DFT results

beta-Ge3N4 [P63/m], at 10 GPa
functional: r2SCAN+D3(BJ)-ATM
remark: without LO-TO splitting
ω_max(Γ): 976 1/cm
measured: Ge3N4 (Fd-3m) at ambient pressure: highest zone-centre phonon 854 cm⁻¹ (polycrystal, Raman)

chalcopyrite MgGeP2, +1% biaxial strain in the (100) plane
functional: DFT-HSE06
remark: without LO-TO splitting
ω_max(Γ): 388 1/cm

CuO [P4_2/mmc], -1.6% uniaxial strain along [100]
functional: PET-MAD-S 1.6 (machine-learned potential)
remark: without LO-TO splitting
ω_max(Γ): 543 1/cm
measured: unstrained CuO (monoclinic tenorite, C2/c): highest zone-centre phonon 633.5 cm⁻¹ (powder, in situ Raman)

In2Ga2N3As [P3m1]
functional: DFT-HSE06
remark: without LO-TO splitting
ω_max(Γ): 642 1/cm

SbP3O4F4 [P1], on the lattice of AsP3O4F4
functional: rVV10
remark: without LO-TO splitting
ω_max(Γ): 887 1/cm

LaTi2Zn [P4mm]
functional: PET-OMat-S (machine-learned potential)
remark: without LO-TO splitting
ω_max(Γ): 249 1/cm

BaV2O6 [Pbam]
functional: DFT-PBEsol
remark: without LO-TO splitting
ω_max(Γ): 959 1/cm

Hf2ZrIr6Pt3 [C2/m], -1.5% biaxial strain in the (001) plane
functional: DFT-PBEsol
remark: without LO-TO splitting
ω_max(Γ): 233 1/cm

Ta2Cu2In [I4/mmm]
functional: DFT-PBEsol
remark: without LO-TO splitting
ω_max(Γ): 176 1/cm

Cs2LiGaCl6 [Fm-3m], at 1 GPa
functional: DFT-r2SCAN
remark: without LO-TO splitting
ω_max(Γ): 290 1/cm

Hf2Si [I4/mcm]
functional: DFT-HSE06
remark: without LO-TO splitting
ω_max(Γ): 348 1/cm

TaW2N3 [R32]
functional: DFT-PBEsol
remark: without LO-TO splitting
ω_max(Γ): 559 1/cm

Al3N2As [P3m1]
functional: SevenNet-l3i5 (machine-learned potential)
remark: doubtful: it relaxed to a cell whose proportions differ from the given one's by over 8%; without LO-TO splitting
ω_max(Γ): 709 1/cm

Mg2Zn3SSe4 [R3m], -0.8% biaxial strain in the (10-10) plane
functional: PET-OMat-S (machine-learned potential)
remark: without LO-TO splitting
ω_max(Γ): 328 1/cm

GeSb2S4 [R-3m]
functional: DFT (LDA)
remark: without LO-TO splitting
ω_max(Γ): 290 1/cm

Y2ZrN3 [P-3m1]
functional: DFT-r2SCAN
remark: without LO-TO splitting
ω_max(Γ): 506 1/cm

CsSbCl6 [R-3], -1.2% biaxial strain in the (0001) plane
functional: DFT-r2SCAN
remark: without LO-TO splitting
ω_max(Γ): 325 1/cm

BaSrCu [I4mm]
functional: DFT-HSE06
remark: without LO-TO splitting
ω_max(Γ): 104 1/cm

In3GaSb4 [P-4m2]
functional: HSEsol
remark: without LO-TO splitting
ω_max(Γ): 213 1/cm

GeSi3 [I-42d], +3% uniaxial strain along [100]
functional: GFN1-xTB (tight binding)
remark: without LO-TO splitting
ω_max(Γ): 425 1/cm
measured: Si0.75Ge0.25 (diamond-type random alloy, Fd-3m): highest zone-centre phonon 502 cm⁻¹ (film, 300 K, Raman scattering)

MnWB4 [Immm]
functional: DFT-r2SCAN
remark: doubtful; without LO-TO splitting
ω_max(Γ): 862 1/cm

Cd4Hg2Se2TeS3 [C2]
functional: PET-MAD-S 1.6 (machine-learned potential)
remark: without LO-TO splitting
ω_max(Γ): 262 1/cm

BaO [F-43m]
functional: DFT (LDA)
remark: without LO-TO splitting
ω_max(Γ): 287 1/cm
measured: BaO (Fm-3m): highest zone-centre phonon 146 cm⁻¹ (infrared TO mode)

LiHfCu4 [F-43m]
functional: DFT-r2SCAN
remark: without LO-TO splitting
ω_max(Γ): 362 1/cm